First-principles data

Formula & Symmetry & System & experimental value & Method & Remark & Result \\
\hline
Cd-In compound Cd$_{3}$In & Pm$\bar{3}$m & - & - & PBE & without LO-TO splitting & highest zone-center phonon 109 cm-1 \\
ordered Si$_{0.5}$Sn$_{0.5}$ & P$\bar{3}$m1 & - & - & MS2 & - & volume 26 Å³/atom \\
GdLiAl3 & I4mm & - & - & PBEsol & - & formation energy -0.3 eV/atom \\
SiO2 & I-4m2 & -1.5% biaxial strain in the (100) plane & unstrained SiO2 (P3121): volume 12.58 Å³/atom (diffraction) & PET-OMat-S+D3(BJ) (machine-learned potential) & - & volume 21 Å³/atom \\